Calculated properties

compound	symmetry	system	experiment	theory	result
YNbO4	Cmmm	-	-	SevenNet-l3i5 (machine-learned potential)	bulk modulus 165 GPa
SSeW	Cm	-	-	vdW-DF-cx	hole mass (harmonic mean over directions) 0.770 m_e
Si2Sn	Cm	-	-	GGA-PBEsol	mean distance from the Sn site to its 4 nearest neighbours 2.591 Å
GeScTl	F-43m	-	-	r²SCAN	volume 25.3 Å³ per atom
beta-BeO	-	-1% biaxial strain in the (001) plane	unstrained BeO (P42/mnm): volume = 6.97 Å³/atom (diffraction)	Tersoff (force field)	volume 7.8 Å³ per atom
CeAgCuGe2	I-4m2	+0.5% biaxial strain in the (001) plane	-	PET-OMat-S (machine-learned potential)	energy relative to the unstrained cell 0.353 meV/atom; mean in-plane stress, positive in tension 0.597 GPa
SiGe	Ama2	-	-	GFN1-xTB (tight binding)	volume 23.1 Å³ per atom
Ni	-	-	C12 = 154.9 GPa (single crystal, 300 K), C44 = 124.7 GPa (single crystal, 293 K, adiabatic), ordered moment = 0.6 μB (fcc, for Ni, 0 K, neutron diffraction), Poisson's ratio = 0.31 (polycrystal, 295 K), longitudinal speed of sound = 6.04 km/s (polycrystal, 295 K), transverse speed of sound = 3 km/s (isotropic)	r²SCAN	elastic constant C12 174.2 GPa; elastic constant C44 146.0 GPa; largest spin moment on one atom 0.747 μB; Poisson's ratio (Hill average) 0.289; longitudinal speed of sound in a polycrystal 6.261 km/s; transverse speed of sound in a polycrystal 3.408 km/s
AlMn2Sb	P2_1	+1% uniaxial strain along [001]	-	GGA-PBE	density of states within about 0.2 eV of the Fermi level 0.520 states/eV per atom; spin polarisation near the Fermi level -41.32 %; largest spin moment on one atom 2.407 μB; energy relative to the unstrained cell 0.670 meV/atom; uniaxial stress, positive in tension 1.426 GPa
ZrGe3O8	C222	-	-	GGA-PBE	density 5.118 g/cm³; mean distance to the nearest neighbour 1.931 Å; lattice constant a 5.397 Å; lattice constant b 9.707 Å; lattice constant c 5.414 Å; mean distance from the Ge site to its 6 nearest neighbours 1.937 Å
CuO2Sn	P4mm	+1.5% uniaxial strain along [100]	-	LDA	calculated band gap 0.00 eV
HfMoN3Zr	Imm2	-	-	MACE-MPA-0 (machine-learned potential)	bulk modulus 239 GPa